Calculations on Sr4Ni2O7 (Cmce, No. 64) with r2SCAN+U (remark: the magnetic order is undecided) yield a highest magnetic moment on any atom of 1.04 μ_B, a saturation magnetisation μ_0M_s of 0.13 T and an E(lowest non-FM order) − E(FM) of 1 meV per magnetic atom.
With r2SCAN, we obtain for Fe3Al3Ge4 (Im-3m) a rigidity modulus of 56 GPa and a Young's modulus E of 141 GPa.
Calculations on Pb2TiSi2O8 (P4bm, No. 100) with r2SCAN yield a ΔH_f of -2.6 eV per atom.
With r2SCAN, we obtain for FeInSn2 (P-3m1) (no spin) a crystal density of 7.89 g/cm^3, a cohesive energy of 3.13 eV per atom and a D(E_F) of 0.77 per eV per atom.
With r2SCAN, we obtain for Co2N (P-4m2, No. 115) an atomic volume of 10 Å^3/atom. In the lab, Co2N (Pnnm) shows a volume of 9.52 Å³/atom (diffraction).
With r2SCAN+rVV10, we obtain for the (102) face of HgGeSe (P21/m, No. 11) a surface formation energy of 0.4 J/m2.
Calculations on MgRu2O5 (Cm, No. 8) with r2SCAN yield a ΔH_f of -1.4 eV per atom.
Calculations on Ca2PdZrO6 (P21/m, No. 11) with r2SCAN yield a magnetization M of 0.0 μB per atom.
With r2SCAN+rVV10, we obtain for Fe4S3 (R3c, No. 161) a crystal density of 4.49 g/cm^3, a ΔE vs. competing phases of 67 meV per atom and a cohesive energy of 4.52 eV per atom.
Calculations on CrHf7N4 (Pm, No. 6) with PBEsol yield a highest magnetic moment on any atom of 0.85 μ_B, a saturation magnetisation μ_0M_s of 0.00 T and a magnitude of the spin polarization at the Fermi level of 0.00 %.
Calculations on hexagonal ReB2 with PBEsol yield a rigidity modulus of 285 GPa and a Young's modulus E of 675 GPa. Experimentally, ReB2 (P63/mmc) has a shear modulus of 276 GPa (polycrystal, 300 K, resonant ultrasound spectroscopy) and a Young's modulus of 642 GPa (polycrystal, 300 K, resonant ultrasound spectroscopy).
Calculations on NbPt3Si (P4/mbm, No. 127) with r2SCAN yield an atomic volume of 16 Å^3/atom.
Calculations on MoNi3As3 (Pbam, No. 55) with r2SCAN+rVV10 yield a magnetization M of 0.0 μB per atom.
With r2SCAN+U, we obtain for the (132) face of ZnMn4O5 (I-4, No. 82) a surface formation energy of 1.1 J/m2.
Calculations on Cr2WO5 (C2/c, No. 15) with r2SCAN+U yield a bulk modulus B of 203 GPa.
Calculations on LaPd6Si3 (P21/m) with r2SCAN yield a magnetization M of 0.0 μB per atom.
With r2SCAN, we obtain for Fe2W2O9 (P21/m) an energy gain ΔE of the spin-spiral (SS) state vs. the lowest collinear state of 0.0 meV per magnetic atom, a spin-spiral rotation angle per unit length of 0 ° per nm and a canting angle from collinear alignment of the spin spiral's closest spins that rotate relative to each other of 0.00 degrees.
Calculations on CsRb2In6 (Imma, No. 74) with r2SCAN yield a rigidity modulus of 10 GPa and a Young's modulus E of 26 GPa.
With r2SCAN+rVV10, we obtain for ZnZrTe3 (Pc, No. 7) a ΔH_f of -0.8 eV per atom.
Calculations on Bi2Cu2Se5 (R-3m) with HSE06+D3 yield an atomic volume of 24 Å^3/atom.
Calculations on La3Mn2PN4 (P4/mmm) with r2SCAN yield a magnetization M of 0.0 μB per atom.
With derived from the RPA on the spins' coupling (on r2SCAN+U's orbitals), we obtain for Co3MnO4 (Pmn21) a ΔE_RPA = E(FM) − E(lowest antiparallel order) of 89 meV per magnetic atom.
Calculations on CrTi3Se6S2 (C2/m) with r2SCAN+rVV10 yield a bulk modulus B of 39 GPa.
Calculations on Sc4MgFe2Ni (R3m) with r2SCAN yield a crystal density of 4.21 g/cm^3, a ΔE vs. competing phases of 126 meV per atom, a cohesive energy of 4.05 eV per atom and a D(E_F) of 0.85 per eV per atom.
With r2SCAN, we obtain for CrRu3Si3 (Pnma, No. 62) a rigidity modulus of 108 GPa and a Young's modulus E of 282 GPa.
Calculations on V4O5 (I4/m, No. 87) with r2SCAN yield a highest magnetic moment on any atom of 1.69 μ_B, a saturation magnetisation μ_0M_s of 0.00 T and an E(lowest non-FM order) − E(FM) of -282 meV per magnetic atom.
Calculations on Cs8Ga7TcO16(OH)4 (P1, No. 1) with HSE06 yield a computed E_gap of 2.9 eV.
Calculations on the (201) face of CaMn(PO4)2 (C2/m, No. 12) with r2SCAN+U yield a surface formation energy of 0.9 J/m2.
With r2SCAN, we obtain for SrCuScF6 (P-1, No. 2) an atomic volume of 14 Å^3/atom.
With r2SCAN+U, we obtain for Li2CoO2 (P42/nmc) (element: Li) a computed E_g of the Li-free host of 1.57 eV.
Calculations on the (001) face of Ti4MnN2 (Cmcm, No. 63) with r2SCAN yield a surface formation energy of 2.1 J/m2.
Calculations on Cu2Te3 (P-3m1, No. 164) (treated as non-magnetic) with r2SCAN+rVV10 yield a crystal density of 7.28 g/cm^3, a cohesive energy of 3.04 eV per atom and a D(E_F) of 0.673 per eV per atom.